{"compound": "tetragonal BaO6PbTi2", "space_group": "P4/mmm", "system": "(001)-plane biaxial strain: -0.75%", "method": "SevenNet-0 (machine-learned potential)", "energy relative to the unstrained structure [meV atom⁻¹]": 1.384, "average in-plane stress (tensile positive) [GPa]": -2.330}
{"compound": "Sc2O3", "space_group": "R-3", "system": "at 4 GPa", "experimental value": "Sc2O3 (Ia-3) at ambient pressure: volume = 11.80 Å³/atom (diffraction)", "method": "rigid-ion Morse (force field)", "volume [Å³ per atom]": 12.1}